When C8H18Cl4Si2 (P-1, no. 2) is calculated with r2SCAN+rVV10, the V/N is 11.2 Å³/atom. In the lab, it shows a volume of 11.92 Å³/atom (150 K, diffraction).